First-principles data

HSE06 gives Hf₄PbGeAs₆ (I4̄2m) an E_form of -0.66 eV atom⁻¹.

PET-OMat-S (machine-learned potential) gives CsInC₂S₆ (R3̄) (remark: without LO-TO splitting) an ω_max(Γ) of 864 1/cm.

r2SCAN+D4 predicts that ordered K₀.₇₅Na₀.₂₅Cl (Cmmm) has a calculated Eg^dir of 5.759 eV.

r2SCAN+SOC predicts that Zr4PtZn (Cmmm) has an atomic volume of 20.2 Å³ per atom.

r2SCAN+D3(BJ)-ATM gives Sb₂O₅ (C2/c) an E_form of -1.46 eV atom⁻¹. As measured, Sb2O5 (C2/c) has a formation enthalpy of -234 kcal/mol (298 K).

optB88-vdW predicts that WGe2 (I4/mmm) has an atomic volume of 15.9 Å³ per atom.

SCAN+rVV10 gives Cs₂CN₂ (C2/m) an E_form of -0.64 eV atom⁻¹.

PBEsol gives Ca₃Bi₂ (P3̄m1) an atomic volume of 33.8 Å³ per atom.

HSE06+D3(BJ) gives ordered Zr₀.₅Ti₀.₅S₂ (P2/m) (remark: without LO-TO splitting) an ω_max(Γ) of 377 1/cm.

MS2 predicts that Ti₂InN (R3m) (remark: doubtful: it includes the strain energy of another functional's geometry) has an energy difference ΔE with respect to the P63/mmc phase of 23.83 meV per atom.

TASK gives wolframite-type NiMoO₄ (remark: not the ground state) a magnetic moment of 0.33 Bohr magnetons per atom.

r2SCAN gives NaCl-type BaO a static dielectric constant ε0 of 58.8. Experiment gives BaO (Fm-3m) a static permittivity of 31.1 (two-terminal capacitance at 1 MHz).

r2SCAN predicts that CdAl₂ (Fm3̄m) has an E_form of 0.26 eV atom⁻¹.

LAK gives alpha-ZrSi (remark: doubtful: it includes the strain energy of another functional's geometry) an energy difference ΔE with respect to the Cmcm phase of -1.63 meV per atom.

r2SCAN gives CuInW₂O₈ (C2/c) an atomic volume of 11.6 Å³ per atom. When it is measured, the volume is 11.68 Å³/atom (diffraction).

WC gives ordered Mg₀.₄Zn₀.₆O (I4/mmm) (+3% (001) biaxial strain) a calculated VBM–CBM gap of 1.41 eV. In the lab, Mg0.4Zn0.6O (alloy, wurtzite, P63mc) shows an optical gap of 4.35 eV (film, 298 K, approximate, excitonic absorption edge, barrier layers, optical transmittance).